First-principles data

crystal	space group	functional	mean atomic volume [A^3/atom]	experiment
barium silver fluoride (BaAg6F12)	R-3m	r2SCAN meta-GGA	14.6	-
intermetallic Lu2MgNi9	R3m	r2SCAN meta-GGA	13.2	-
Ti5TaC3	P-3m1	r2SCAN meta-GGA	13.4	-
cesium manganate	Pnma	r2SCAN+U	21.1	volume 20.99 Å³/atom (diffraction)
monoclinic copper(II) fluoride	P21/c	r2SCAN meta-GGA	11.5	volume 11.45 Å³/atom (diffraction)
copper iron oxide (Cu5FeO8)	F-43m	r2SCAN+U+rVV10	10.0	-
calcium gadolinium telluride (CaGd2Te4)	P2/m	r2SCAN+rVV10	34.7	-
SnV16Si7O56	R-3	r2SCAN meta-GGA	13.7	-
CaMnI4	C2/m	r2SCAN+rVV10	36.8	-
HgAs	P-3m1	r2SCAN+D4	27.4	-
Zr3Ru3Ge2B	P-62m	r2SCAN meta-GGA	15.4	-
samarium cobalt silicide (SmCoSi2)	Cmcm	r2SCAN meta-GGA	16.7	-
intermetallic LiYGa4	P-6m2	r2SCAN+rVV10	18.2	volume 18.48 Å³/atom (diffraction)
Zr4CN3	R-3m	r2SCAN meta-GGA	12.3	-
holmium indium antimonide (HoIn15Sb16)	Cm	r2SCAN+rVV10	35.1	-
lanthanum neodymium telluride (LaNdTe3)	Pnma	r2SCAN+rVV10	33.4	-